Calculated properties

Sr2Rh3Sn (R-3m) by PBEsol → DOS within ~0.2 eV of E_F 0.586 states/eV per atom, VRH shear modulus G 45.08 GPa, aggregate Young's modulus Y (VRH) 118.3 GPa, elastic stiffness coefficient c11 167.3 GPa, elastic stiffness coefficient c12 59.93 GPa, elastic stiffness coefficient c13 74.97 GPa
MoSbBi (I4/mmm) by LDA → cell volume per atom 24.4 A^3/atom
Cu2In2Sb (P-3m1) by PBEsol (remark: without LO-TO splitting) → highest optical phonon frequency at Γ 152 cm^-1
K2RhO2F (P-3m1) by PBEsol → elastic stiffness coefficient c33 151.4 GPa, elastic stiffness coefficient c44 48.59 GPa, Hill-averaged Poisson ratio 0.257, longitudinal wave speed c_L in a polycrystal 5.987 km/s, polycrystalline transverse sound velocity 3.425 km/s, Debye temperature from elastic wave velocities 473.6 K
Zr2InAl (P4/mmm), +1% biaxial strain in the (100) plane, other dimensions held by r²SCAN (remark: without LO-TO splitting) → highest optical phonon frequency at Γ 296 cm^-1
B4PSb3 (R3m) by rMS-RPBEl (remark: doubtful: it includes the strain energy of another functional's geometry) → E_f 0.27 eV atom⁻¹
ScZrRuPt (F-43m) by PET-OMat-S (machine-learned potential) → cell volume per atom 17.7 A^3/atom
HfTiZnIn (P4mm), +2.4% biaxial strain in the (001) plane, other dimensions held by r²SCAN → DOS within ~0.2 eV of E_F 0.986 states/eV per atom, mean Fermi speed 2.525 10⁵ m/s, strain energy per atom 15.10 meV/atom, average in-plane stress (tensile positive) 5.127 GPa
α-VIr, -1% uniaxial strain along [100] by r²SCAN → cell parameter a 5.686 Å, lattice parameter b 6.761 Å, lattice parameter c 2.815 Å, crystal density 14.92 g/cm^3, ⟨d_NN⟩ 2.479 Å, shortest bond length from Ir to its first coordination sphere 2.641 Å [experiment: VIr (Cmmm): a = 5.791, b = 6.756, c = 2.796 Å (diffraction, on the paper's own axes)]
ordered Sn0.375Ge0.625 (Cm), +3% biaxial strain in the (001) plane, other dimensions held by MACE-MPA-0 (machine-learned potential) (remark: without LO-TO splitting) → highest optical phonon frequency at Γ 207 cm^-1
CaYLiS3 (C2/m) by HSE06 → E_f -2.12 eV atom⁻¹
SrMgSe2 (R-3m) by PBEsol → E_f -1.62 eV atom⁻¹